BaZnOS (barium zinc oxysulfide) [Cmcm, no. 63], -1% axial strain in the [100] direction; r2SCAN+D3(BJ)-ATM; volume per atom: 19.2 Å^3/atom [experiment: unstrained BaZnOS (Cmcm): volume 19.47 Å³/atom (240 K, diffraction)]
In3AlP4 [Amm2], -1% uniaxial strain along [010]; PET-MAD-S 1.6 (machine-learned potential); volume per atom: 24.2 Å^3/atom
Ga2NP [P3m1]; rev-vdW-DF2; volume per atom: 15.9 Å^3/atom
As1 B1 Ga1 Sb1 [P3m1, no. 156]; PET-MAD-S 1.6 (machine-learned potential) (remark: doubtful: it relaxed to a cell whose proportions differ from the given one's by over 8%); volume per atom: 21.1 Å^3/atom
WC-type tantalum mononitride, +0.8% axial strain in the [1-100] direction; GGA-PBEsol; volume per atom: 10.7 Å^3/atom [experiment: unstrained TaN (P-6m2): volume 10.78 Å³/atom (diffraction)]
MgScGe2 [Amm2], -0.8% biaxial strain in the (001) plane; GGA-PBEsol; volume per atom: 18.6 Å^3/atom
Al1 In2 N5 Sc2 [R3m, no. 160], -2.25% axial strain in the [0001] direction; GGA-PBEsol; volume per atom: 11.0 Å^3/atom
Mn2Fe2CoNi3 [P4mm], at 5 GPa; MEAM (force field); volume per atom: 11.2 Å^3/atom